r2SCAN gives CaPt7(SO4)8 (1 2 0) [P-1] (remark: may be polar) a surface energy σ of 0.67 J/m2.
DD-r2SCANH with spin-orbit coupling gives rock-salt MgSe an energy by which the lowest direct gap exceeds the band gap with the DD-r2SCANH functional of 1.01 eV.
HSE06 predicts that Bi3Se2Br [Cmmm] has a theoretical E_gap of 0.00 eV.
r2SCAN+rVV10 gives BaAu2 [P6/mmm] a formation energy of -0.77 eV atom⁻¹.
r2SCAN gives Cs2RbYCl6 [Fm-3m] an average volume per atom of 37.3 A^3/atom.
HSE06, as a correction to r2SCAN+rVV10 predicts that the (010) surface of Li3PS4 [Pmn21] has a HSE06 ionization potential of 6.73 eV and a HSE06 electron affinity of 2.82 eV.
r2SCAN gives Ra2ZrS4 [Pnma] a total magnetic moment per atom of 0.00 μB per atom.
r2SCAN gives Mo3Fe3C [Fd-3m] an average volume per atom of 12.5 A^3/atom.
r2SCAN predicts that Y16Rh15As (2 1 1) [Fm-3m] has a surface energy σ of 1.40 J/m2.
r2SCAN+rVV10 predicts that ordered Sc0.25Ga0.75N [Cm] has a formation energy of -0.95 eV atom⁻¹.
r2SCAN+rVV10 gives BaAg6Sn2 (1 0 3) [P4/mmm] a vacuum work function of 4.02 eV.
a hydrogen-like model (on r2SCAN's band mass) gives a tin-for-indium substitution (SnIn) in ordered In0.5Ga0.5N [Pmc21] (remark: a hydrogen-like estimate) a donor ionisation energy E_C − E_D calculated with HSE06 of 0.01 eV and a HSE06 ionization energy of the deepest defect level, measured from the nearer band edge of 0.01 eV.
r2SCAN gives ScAg2Cd (1 0 0) [Fm-3m] a surface energy σ of 1.29 J/m2.
r2SCAN+rVV10 predicts that CoAl2O4 spinel has a calculated density of 4.47 g/cm³, an energy relative to the most stable decomposition products of -8 meV per atom and a cohesive energy (E_coh) of 6.17 eV atom⁻¹. Measurements on CoAl2O4 (Fd-3m) find a density of 4.37 g/cm³ (cubic).
r2SCAN+rVV10 gives RbCOF3 [P21/c] an average volume per atom of 14.8 A^3/atom.
r2SCAN predicts that Ta2NbAlB8 [P6/mmm] has a G-modulus of 165 GPa and an elastic modulus of 409 GPa.
r2SCAN gives Na4SiSe4 [Pnma] a G-modulus of 12 GPa and an elastic modulus of 30 GPa.
r2SCAN+rVV10 gives Zn4Si2O7(OH)2·H2O [Imm2] an average volume per atom of 11.4 A^3/atom. In experiments on it, the volume is 11.48 Å³/atom (diffraction).
r2SCAN+rVV10 predicts that CsSnS3 [P-1] has a formation energy of -0.88 eV atom⁻¹.
r2SCAN gives the (100) surface of SrAlSiN3 [P21] a surface energy σ of 1.39 J/m2.
r2SCAN predicts that ZrVW (0 1 1) [Imma] has a surface energy σ of 2.62 J/m2.
r2SCAN gives CoGa8Sn7F40 [C2] a formation energy of -2.66 eV atom⁻¹.
r2SCAN+U+rVV10 predicts that Zn2Mo3O8 [P63mc] has a formation energy of -1.86 eV atom⁻¹.
G0W0 with the Bethe-Salpeter equation (from r2SCAN) gives Ca4ZnO5 [I4] a theoretical optical band gap (G0W0-BSE) of 5.11 eV, a G0W0-BSE energy of the first direct exciton of 5.18 eV and a theoretical excitonic binding energy entering the optical bandgap of 0.36 eV.